DFT results

When KC (#189) is calculated with GGA-PBEsol, the calculated direct band gap is 3.495 eV.
When Ge5SSeTe3 (#8) ((001) biaxial strain, ε = +2%) is calculated with DFT-LDA, the calculated direct band gap is 0.674 eV.
When CsIF (#139) is calculated with r2SCAN meta-GGA, the calculated direct band gap is 2.267 eV.
We ran r2SCANh on BaCaF4 (I41/amd) and found that its calculated direct band gap is 8.595 eV.
We ran B1WC on RbClF (#139) (in the unit cell of KClF) and found that its calculated direct band gap is 4.696 eV.
We ran HSE06 hybrid DFT on Cs2KInBr4 (#10) (external pressure of 4.5 GPa) and found that its calculated direct band gap is 3.635 eV.
We ran GGA-PBEsol on lanthanum indium oxide (#194) ((0001) biaxial strain, ε = +2.4%) and found that its calculated direct band gap is 2.426 eV.
We ran HSE06 hybrid DFT on CdSnZn2Te4 (#82) (+0.75% [001] uniaxial strain) and found that its calculated direct band gap is 1.834 eV, its energy relative to the unstrained structure is 0.114 meV per atom and its σ_uniaxial (tensile > 0) is 0.144 GPa.
We ran HSE06 hybrid DFT on silicon(IV) selenide (#122) (external pressure of 6 GPa) and found that its calculated direct band gap is 2.494 eV.
We ran HSE12 on ScAlTa2O8 (#44) and found that its calculated direct band gap is 4.887 eV.
When Sr6Bi3IBr2 (C2/m) (+4.5% biaxial strain in the (001) plane, other dimensions held) is calculated with HSE06 hybrid DFT, the calculated direct band gap is 1.345 eV, the energy relative to the unstrained structure is 27.36 meV per atom and the mean in-plane stress σ_∥ (positive = tensile) is 2.258 GPa.
We ran PBE0 on ordered Mg0.5Zn0.5Se (#156) and found that its calculated direct band gap is 3.349 eV.
In experiments on LaWN3 (R3c), the smallest direct gap is 2.2 eV (powder). We ran HSE06 hybrid DFT on lanthanum tungsten nitride (#11) and found that its calculated direct band gap is 2.708 eV.
When KLi4CuO2Se (#123) is calculated with SCAN, the calculated direct band gap is 2.210 eV.
Experiment gives In0.25Ga0.75N (alloy, P63mc) a band gap of 2.55 eV (film, 105 nm, 295 K, optical transmission). When ordered In0.25Ga0.75N (#160) ([1-100]–[11-20] shear strain: +2.25%) is calculated with PBEsol0, the calculated direct band gap is 2.438 eV, the energy relative to the unstrained structure is 2.094 meV per atom and the shear component of the stress tensor is 2.471 GPa.
When SrAs2Sc2O7 (#155) is calculated with TASK, the calculated direct band gap is 5.463 eV.
We ran HSE06 hybrid DFT on ordered Hg0.25Zn0.75O (#115) and found that its calculated direct band gap is 1.062 eV and its harmonic average of the effective mass of holes over crystal directions is 0.505 m_e.
When lead diselenide (#140) ((001) biaxial strain, ε = -0.75%) is calculated with r2SCAN meta-GGA (remark: doubtful: the gap is so narrow that the bands may be crossed or inverted), the calculated direct band gap is 0.523 eV.
We ran HSE06 hybrid DFT on GeSi3C4 (P-4m2) (+3% uniaxial strain along [001], other dimensions held) and found that its calculated direct band gap is 2.454 eV.
In experiments on YVO4 (I41/amd), the band gap is 3.5 eV. We ran HSE06 hybrid DFT on scheelite-type YVO4 (I41/a) and found that its calculated direct band gap is 4.398 eV.
We ran evGW@r2SCAN on Sr2ZnTe2F2 (#115) and found that its calculated direct band gap is 3.650 eV.
We ran DD-r2SCANH on AgHI2 (I4/mcm) (on the lattice of KHI2) and found that its calculated direct band gap is 2.643 eV.
We ran HSE06 hybrid DFT on KLi2Cu3P2 (R-3m) and found that its calculated direct band gap is 0.987 eV and its harmonic average of the effective mass of holes over crystal directions is 0.281 m_e.
We ran HSE06 hybrid DFT on NaAgGa2S4 (#121) and found that its calculated direct band gap is 2.437 eV.